ZrW2NbC4 (space group C2/m, No. 12) / DFT (r2SCAN) / smallest first-neighbour distance of niobium 2.217 Å / distance from niobium to the furthest atom in its first coordination sphere 2.298 Å
MgSiO3 (space group Pbca) / SOGGA / mean high-frequency relative permittivity 2.907 / direction-averaged n(0) 1.705 [experimental value: electronic permittivity = 2.69 (along b, 60 K, polarised infrared reflectance), refractive index = 1.659 (enstatite, at 589 nm, mean index)]